Volume: calculated and measured

### GdPS4 (I41/acd)
| source | value | notes |
|---|---|---|
| r2SCAN meta-GGA | 23.33 Å³/atom | calculated |
| lab | 22.82 Å³/atom | diffraction |

### BaTi5O11 (P21/c)
| source | value | notes |
|---|---|---|
| r2SCAN meta-GGA | 11.86 Å³/atom | calculated |
| DFT-LDA | 11.34 Å³/atom | calculated |
| HSEsol | 11.5 Å³/atom | calculated |
| DFT (PBE) | 12.17 Å³/atom | calculated |
| r2SCAN+D3 | 11.73 Å³/atom | calculated |
| PBE0 | 11.78 Å³/atom | calculated |
| HSE06 hybrid DFT | 11.79 Å³/atom | calculated |
| r2SCAN+rVV10 | 11.73 Å³/atom | calculated |
| lab | 11.77 Å³/atom | diffraction |

### K2Pt(CN)6 (P-31m)
| source | value | notes |
|---|---|---|
| DFT (PBEsol) | 21.2 Å³/atom | calculated |
| r2SCAN meta-GGA | 21.26 Å³/atom | calculated |
| r2SCAN+rVV10 | 20.72 Å³/atom | calculated |
| lab | 21.02 Å³/atom | 296 K, diffraction |

### zinc-blende ZnS (F-43m)
| source | value | notes |
|---|---|---|
| DFT-LDA | 18.7 Å³/atom | calculated |
| RPBE | 20.93 Å³/atom | calculated |
| TPSS | 19.93 Å³/atom | calculated |
| PBE0 | 19.91 Å³/atom | calculated |
| HSE06 hybrid DFT | 19.96 Å³/atom | calculated |
| DFT (PBEsol) | 19.22 Å³/atom | calculated |
| r2SCAN+D3(BJ)-ATM | 19.35 Å³/atom | calculated |
| r2SCAN meta-GGA | 19.56 Å³/atom | calculated |
| lab | 19.09 Å³/atom | diffraction |
| lab | 19.78 Å³/atom | diffraction |
| lab | 19.84 Å³/atom | diffraction |
| lab | 20.51 Å³/atom | diffraction |

### Ho7Au2Te2 (C2/m)
| source | value | notes |
|---|---|---|
| r2SCAN meta-GGA | 27.2 Å³/atom | calculated |
| lab | 26.95 Å³/atom | 273 K, diffraction |

### LaHg2 (P6/mmm)
| source | value | notes |
|---|---|---|
| r2SCAN meta-GGA | 26.54 Å³/atom | calculated |
| PET-OMat-S (machine-learned potential) | 27.07 Å³/atom | calculated |
| SevenNet-0 (machine-learned potential) | 27.08 Å³/atom | calculated |
| DFT-LDA | 24.49 Å³/atom | calculated |
| r2SCAN+D4 | 26.13 Å³/atom | calculated |
| DFT (PBE) | 27.07 Å³/atom | calculated |
| LAK | 29.13 Å³/atom | calculated |
| DFT (PBEsol) | 25.26 Å³/atom | calculated |
| lab | 25.83 Å³/atom | diffraction |

### EuMgPd (Pnma)
| source | value | notes |
|---|---|---|
| r2SCAN+rVV10 | 23 Å³/atom | calculated |
| r2SCAN meta-GGA | 23.41 Å³/atom | calculated |
| DFT (PBE) | 23.71 Å³/atom | calculated |
| BEEF-vdW | 24.59 Å³/atom | calculated |
| lab | 23.96 Å³/atom | diffraction |

### NdNi2Si2 (I4/mmm)
| source | value | notes |
|---|---|---|
| r2SCAN+rVV10 | 15.47 Å³/atom | calculated |
| r2SCAN meta-GGA | 15.61 Å³/atom | calculated |
| DFT (PBE) | 15.85 Å³/atom | calculated |
| PET-OMat-S (machine-learned potential) | 15.76 Å³/atom | calculated |
| DFT (PBEsol) | 15.1 Å³/atom | calculated |
| lab | 15.53 Å³/atom | diffraction |
| lab | 15.58 Å³/atom | diffraction |